DFT results

Formula, Symmetry, Theory, Reuss bulk modulus at 300 K by r2SCAN [GPa], experiment
CeNi, Cmcm, "r2SCAN, Reuss's bound at 300 K", 55.9, "bulk modulus = 25 GPa (295 K, powder X-ray diffraction under pressure)"
FeN, F-43m, "r2SCAN, Reuss's bound at 300 K", 164.8, "FeN (P63/mmc): bulk modulus = 185 GPa (single crystal, single-crystal synchrotron XRD in a diamond anvil cell)"
MnNi4, Cmmm, "r2SCAN, Reuss's bound at 300 K", 183.6, -
LuOs2Si2, I4/mmm, "r2SCAN, Reuss's bound at 300 K", 182.3, -